DFT results

At the DFT (LDA) level, intermetallic NiMn (space group R-3m, no. 166) (remark: doubtful) shows an atomic volume of 10.0 Å3/atom. Measurements on NiMn (P4/mmm) find a volume of 11.89 Å³/atom (diffraction). At the HSE06@PBE level, the lithium niobium bismuth oxide Li<sub>2</sub>NbBiO<sub>6</sub> (space group R3, no. 146) ((0001) plane strained biaxially by +3.6%, remaining dimensions unchanged) shows a theoretical direct band gap of 2.658 eV. According to DFT (PBE), Li2TaNbO6 (space group R-3) has an elastic modulus C<sub>33</sub> of 275.6 GPa, an elastic modulus C<sub>44</sub> of 110.9 GPa, a Hill-averaged Poisson ratio of 0.220, a longitudinal wave velocity of the polycrystalline aggregate of 6.840 km/s, a polycrystalline shear wave velocity of 4.097 km/s and a Debye temperature (elastic) of 609.5 K. According to DFT (PBEsol), C<sub>3</sub>SiV<sub>4</sub> (space group P6<sub>3</sub>/mmc, no. 194) (constrained to the Nb<sub>4</sub>C<sub>3</sub>Si lattice) (remark: without LO-TO splitting) has a highest Γ-point phonon frequency of 572 cm-1. According to DFT (LDA), Mo<sub>2</sub>STe<sub>3</sub> (space group P3m1, no. 156) (remark: doubtful: the gap is so narrow that the bands may be inverted) has a CBM effective mass of 0.82 m₀. At the AM05 level, the manganese germanide Mn<sub>3</sub>Ge (space group P6<sub>3</sub>/mmc, no. 194) shows a total magnetic moment per atom of 1.03 μ_B/atom. As measured, Mn3Ge (D0_22, I4/mmm) has a saturation moment per atom of 0.23 μB (298 K, composition Mn3.4Ge). At the DFT (PBE) level, Fe2Co2N (space group P4/mmm) (at 2.5 GPa) (remark: doubtful) shows a spin polarisation near the Fermi level of -53.08 %. According to DFT (r2SCAN), Al2AsSb (space group P3m1) (remark: without LO-TO splitting) has a highest Γ-point phonon frequency of 374 cm-1. According to DFT (PBE), WTi2ReS8 (space group P-6m2) (-0.8% biaxial strain in the (0001) plane) (remark: doubtful: the cells may be in different spin or electronic states, so their differences needn't come from the stated change) has a total magnetic moment per atom of 0.00 μ_B/atom. At the MACE-MPA-0 (machine-learned potential) level, MgGeZn2O4 (space group P3m1) shows an elastic modulus C<sub>11</sub> of 139.3 GPa, an elastic modulus C<sub>12</sub> of 84.14 GPa, an elastic modulus C<sub>13</sub> of 57.34 GPa, an elastic modulus C<sub>33</sub> of 128.0 GPa and an elastic modulus C<sub>44</sub> of -108.8 GPa. At the GW (G₀W₀@LDA) level, 2H-AlN shows a theoretical energy band gap of 5.69 eV. When AlN (P63mc) is measured, the band gap is 6.28 eV (wurtzite, 300 K). At the r²SCAN+rVV10 level, MoSSe<sub>3</sub>Ta (space group P3m1, no. 156) ((0001)-plane biaxial strain: -0.5%) shows a density of states N(E) averaged over approximately E<sub>F</sub> ± 0.2 eV of 0.419 states/eV per atom. According to DFT (r2SCAN), Al3NPAs (space group P3m1) has a bulk modulus K of 100 GPa. At the CHGNet 0.3.0+D3(BJ) (machine-learned potential) level, C<sub>3</sub>GeO<sub>8</sub> (space group C2, no. 5) (uniaxial strain ∥ [100]: +2%) shows an atomic volume of 9.0 Å3/atom. At the HSEsol level, GeMgN<sub>2</sub> (space group R-3m, no. 166) (uniaxial strain ∥ [0001]: +1.6%) shows a theoretical direct band gap of 3.768 eV. As measured, GeMgN2 (Pna21) has a band gap of 4.28 eV (film, optical transmittance). At the PET-MAD-S 1.6 (machine-learned potential) level, GeMoSi<sub>3</sub>W (space group P4mm, no. 99) ((001)-plane biaxial strain: +1.2%) shows an atomic volume of 14.0 Å3/atom. At the PBE0 level, the strontium magnesium iron hydride SrMgFeH<sub>6</sub> (space group F-43m, no. 216) (constrained to the BaMgFeH<sub>6</sub> lattice) shows a theoretical direct band gap of 4.263 eV. According to HSE06+D3(BJ), the magnesium zinc selenide Mg<sub>3</sub>ZnSe<sub>4</sub> (space group P-43m, no. 215) has a theoretical direct band gap of 3.117 eV. According to DFT (LDA), the tungsten tantalum sulfide WTaS<sub>4</sub> (space group P-6m2, no. 187) has a density of states N(E) averaged over approximately E<sub>F</sub> ± 0.2 eV of 0.394 states/eV per atom. According to DFT (r2SCAN), a two-dimensional crystal of indium gallium sulfide InGaS<sub>2</sub> has an average in-plane Young's modulus of the sheet of 70.71 N/m. According to DFT (PBEsol), intermetallic CoAu<sub>2</sub>AgSn<sub>4</sub> (space group P2/m, no. 10) (uniaxial strain ∥ [010]: +1%) has a total magnetic moment per atom of 0.04 μ_B/atom. At the revPBE level, TaNbAl4 (space group P2) shows a theoretical energy band gap of 0.00 eV. At the PBE+U level, KCoHfF7 (space group Cmcm) shows an atomic volume of 14.5 Å3/atom. At the WC level, intermetallic MnNiCoPd (space group P4mm, no. 99) shows a total magnetic moment per atom of 1.62 μ_B/atom.